WC predicts that NbTiSr2O6 (space group #123) (biaxial ε∥ = -0.8%, (100) plane) has an electronic density of states near the Fermi level (within about 0.2 eV) of 0.195 states/eV per atom.

GGA-PBE gives ordered Ga0.2Al0.8Sb (space group #8) (biaxial ε∥ = +2.4%, (100) plane) a unit-cell parameter a of 14.61 Å, a b lattice parameter of 4.517 Å, a lattice constant c of 11.04 Å, a D_calc of 4.181 g cm⁻³, an avg. NN distance rNN of 2.706 Å and a shortest Sb–X distance (X in the first shell) of 2.703 Å.

GGA-PBEsol gives CdPbRb2Cl6 (space group #123) a volume of 31.7 Å3/atom.

rigid-ion Morse (force field) gives cubic perovskite strontium stannate a B0 of 155 GPa.

HSE03+SOC gives SnPbSe2 (space group #166) (+3.6% [11-20] uniaxial strain, lateral dimensions fixed) a calculated band gap of 0.00 eV.

GGA-PBE predicts that TaBiBa2O6 (space group #25) (biaxial ε∥ = +4.5%, (100) plane) has a calculated lowest direct bandgap of 2.114 eV. Experimentally, TaBiBa2O6 (R-3) has a band gap of 3.2 eV (film, 40 nm, optical absorption).

PBEsol+D3(BJ) gives Ca2Rb2AsSb (space group #99) a calculated band gap of 1.66 eV.

r²SCAN predicts that Zn2MgO3 (space group #164) has an average electronic part of the relative permittivity of 4.141.